Computed values

Formula; Space group; Case; Theory; Theoretical E_gap [eV]; measured
CoNiSn2; P4/mmm; -; DFT-LDA; 0.00; -
TiCoAs; F-43m; at the lattice parameters of TiCoSb; B3LYP; 1.96; -
CoTe2; Pnnm; -; RPBE; 0.00; band gap 0 eV (a metal, no gap)
Cu3Al2GaO6; C2/m; -; r2SCANh; 2.86; -
MoAlB MAB phase; Cmcm; -; DFT (PBEsol); 0.00; band gap 0 eV (metallic, no gap)
Zn3In2; R-3m; -; DFT (PBE); 0.00; -
B3P2Sb; Imm2; -; DFT-LDA; 0.54; -
tetragonal PdO; -; P = 10 GPa; DFT (PBE); 0.00; PdO (P42/mmc) at ambient pressure: band gap 0.8 eV
AlSb; F-43m; -; HSE06 hybrid DFT; 1.85; band gap 1.65 eV (zincblende)
rock-salt LaTe; Fm-3m; -; DFT-LDA; 0.00; band gap 0 eV (NaCl type, a metal, no gap)
2H-ZnS; -; -; DFT (PBEsol); 2.16; band gap 3.87 eV
half-Heusler TiNiSn; -; -; SCAN; 0.52; -
wurtzite ZnO; P63mc; -1% biaxial strain in the (0001) plane; HSE06@PBE; 2.58; unstrained ZnO (wurtzite, P63mc): band gap 3.37 eV
GaAlSb2; P-4m2; biaxially strained by -1.2% in the (001) plane; DFT (PBEsol); 0.40; -
hexagonal La2O2S; -; biaxially strained by +1.5% in the (0001) plane; DFT-LDA; 2.82; -
NiAs-type SnCu; P6_3/mmc; -; PBE+SOC; 0.00; -
K2PdBr4; P4/mmm; +3% uniaxial strain along [001]; PBEsol0; 3.20; unstrained K2PdBr4 (P4/mmm): optical gap 1.82 eV (single crystal, 8 K, optical absorption)
GaAlN2; P4/mmm; P = 5 GPa; DFT (PBEsol); 1.17; -
anatase-type SnO2; I41/amd; -; HSE06 hybrid DFT; 3.27; SnO2 (rutile, P42/mnm): band gap 3.62 eV (298 K)
Zn2SeTe; P-4m2; P = 2 GPa; PBE0@PBE; 2.70; ZnSe0.5Te0.5 (alloy, F-43m) at ambient pressure: band gap 2.12 eV
periclase (MgO); -; -; WC; 4.68; band gap 7.8 eV (rock-salt, approximate)
wurtzite AlN; P63mc; -0.75% uniaxial strain along [11-20]; HSE06@PBE; 5.58; unstrained AlN (wurtzite, P63mc): band gap 6.2 eV (300 K, direct)
AlP; F-43m; at the lattice parameters of AlAs; GLLB-SC; 3.08; unstrained AlP (cubic, F-43m): band gap 2.4 eV (298 K)
InGaN2; P3m1; +2.4% biaxial strain in the (0001) plane, other dimensions held; DFT (PBEsol); 0.20; In0.5Ga0.5N (alloy, wurtzite, P63mc): band gap 1.75 eV (film, 295 K, optical absorption)